{"formula": "Pt₄S₂SeTe₅", "sg": "P3m1, no. 156", "xc": "rev-vdW-DF2", "volume [Å³/atom]": 23.2}
{"formula": "CdGeSi₂O₇", "sg": "C2, no. 5", "xc": "MACE-MPA-0 (machine-learned potential)", "volume [Å³/atom]": 11.3}
{"formula": "Y₃Sc₂Al₃N₈", "sg": "Cm, no. 8", "xc": "HSEsol", "theoretical band gap [eV]": 2.31}
{"formula": "La₂NiInSb₄", "sg": "P-4m2, no. 115", "xc": "DFT-PBE", "formation energy [eV/atom]": -0.64}
{"formula": "InGaAl₂O₆", "sg": "R3, no. 146", "case": "-1% [0001] uniaxial strain", "xc": "RPBE", "energy relative to the unstrained cell [meV/atom]": 0.868, "uniaxial stress, positive in tension [GPa]": -2.710}
{"formula": "BaHF", "sg": "F-43m, no. 216", "xc": "DFT (LDA)", "mean electron effective mass [m_e]": 1.58}
{"formula": "alpha-quartz SiO2", "sg": "P3221", "case": "+0.5% biaxial strain in the (0001) plane", "lab value": "unstrained SiO2 (P42/mnm): optical gap 8.75 eV (single crystal, 290 K, optical absorption threshold)", "xc": "HSE06@PBE", "theoretical smallest direct gap [eV]": 7.967}
{"formula": "NbWMo2", "sg": "Pm", "xc": "DFT (LDA)", "density of states within about 0.2 eV of the Fermi level [states/eV per atom]": 0.451}